Q: What does r2SCAN meta-GGA give for the (010) surface of Ho6NiSe5 (C2/m) (no spin)?
A: The work function is 3.0 eV.

Q: What does r2SCAN meta-GGA give for orthorhombic intermetallic NbRh6Be5 (Immm)?
A: The formation energy is -0.6 eV per atom.

Q: What does r²SCAN, under hydrostatic pressure give for tetragonal intermetallic MgFePt6 (P4/mmm)?
A: The bulk modulus under hydrostatic pressure is 225 GPa.

Q: What does r2SCAN meta-GGA give for HfTaNb14 (Cmmm)?
A: The magnetic moment is 0.0 μB per atom.

Task: estimate the r2SCAN meta-GGA result for monoclinic sodium cyanamide (C2/m).
Answer: volume 13 Å³ per atom

Task: estimate the r2SCAN meta-GGA result for CaCrO4 (I41/amd).
Answer: volume 14 Å³ per atom
As measured, it has a volume of 13.89 Å³/atom (diffraction).

Task: estimate the r²SCAN+DMFT at 600 K result for NiO (Fm-3m) (double counting: following, bands: r2scan, kelvin: 600).
Answer: magnetic ions' share of the states at the poorer edge of that gap 0.00 %

Q: What does PBEsol+DMFT at 600 K, paramagnetic give for tetragonal lithium osmium nitride Li6OsN4 (P42/nmc)?
A: The instantaneous local moment by DMFT is 1.776 μB, the lasting local moment by DMFT is 0.87 μB and the paramagnet's gap by DMFT is 0.0 eV.